Formula, Symmetry, Theory, Average volume per atom [Å3/atom], measured
Zn2SiS4, #121, B3LYP, 22.0, -
Li2(OH)I, #62, r2SCAN+rVV10, 18.7, volume = 19.12 Å³/atom (diffraction)
Mg2CdSe3, #9, r2SCAN+rVV10, 26.7, -
PbBi2Se4, #166, HSE06+D3, 27.5, -
Ni2CrO2(BO3), Pbam, r2SCAN+U, 9.3, -
SrBi2Ta2O9, I4/mmm, r2SCAN, 13.4, volume = 13.85 Å³/atom (diffraction)
arsenic selenide, #12, r2SCAN+rVV10, 24.2, volume = 23.13 Å³/atom (diffraction)
MnPtAl, #194, r2SCAN, 14.9, -
La3Zn3Ge2SbO14, #150, r2SCAN, 13.7, La3Zn3Ge2SbO14 (C2): volume = 13.53 Å³/atom (diffraction)
Ag4ZnIn, #12, r2SCAN, 17.6, -
La2GeCl2, #166, r2SCAN+rVV10, 30.6, -
Er4O4S3, #38, r2SCAN, 16.3, -
Sc5AsTe5, C2/m, r2SCAN, 26.4, -
Sr2ZnS3, #62, PBEsol, 22.8, -
grossular (Ca3Al2Si3O12), -, r2SCANh, 10.3, volume = 10.44 Å³/atom (diffraction)
InSbSe2, #166, r2SCAN+rVV10, 26.6, -
LaScGe2O7, #14, r2SCAN, 13.7, -
BaSrFe4O8, #162, r2SCANh, 14.7, volume = 14.88 Å³/atom (diffraction)
LuBeGe, #187, r2SCAN, 16.8, -
NiVF6, #148, r2SCAN, 11.9, -
K2CdGeS4, I-42m, r2SCAN, 24.7, -
Cd3InO4, #121, r2SCAN, 16.3, -
In5P3S3, #25, r2SCAN, 26.8, -
InSb2Te4, #166, r2SCAN+rVV10, 31.9, -